Calculated properties

Compound & Symmetry & Functional & Formation energy [eV per atom] & experiment \\
\hline
HfAsTe & Immm, orthorhombic & r²SCAN+rVV10 & -0.9 & - \\
TiMoN2 & P6_3/mmc, hexagonal & r2SCAN & -1.0 & - \\
Mg2NiBeSi2 & Pmn2_1, orthorhombic & r2SCAN & -0.2 & - \\
Rh4H3 & Pm-3m & r²SCAN+rVV10 & 0.1 & - \\
AcPt2Pb & Imma, orthorhombic & r²SCAN+rVV10 & -0.8 & - \\
HfSnS4 & P-3m1, trigonal & r²SCAN+rVV10 & -1.2 & - \\
Cs3ScICl5 & Cc, monoclinic & r²SCAN+rVV10 & -2.3 & - \\
B2 ScPt & Pm-3m & PBE & -1.2 & formation enthalpy = -1.086 eV/atom \\
LaPt3 & Pm-3m & r2SCAN & -0.9 & - \\
KCaF3 & Pnma & r²SCAN+rVV10 & -3.8 & - \\
Ta9O21(AsO4) & I-4 & r2SCAN & -2.9 & - \\
Li2PdCl6 & C2/m, monoclinic & vdW-DF-cx & -1.1 & - \\
Ba2RhPt & P-3m1 & r2SCAN & -0.5 & - \\
orthorhombic NaTaO3 & Pnma & r2SCAN & -2.9 & formation enthalpy = -1378 kJ/mol (orthorhombic perovskite, powder, 298 K, oxide melt solution calorimetry with thermochemical cycle) \\
Ag2WTe4 & I-42m & r²SCAN+rVV10 & 0.0 & - \\
K2Cd2O3 & P2_1/c, monoclinic & r2SCAN & -1.3 & - \\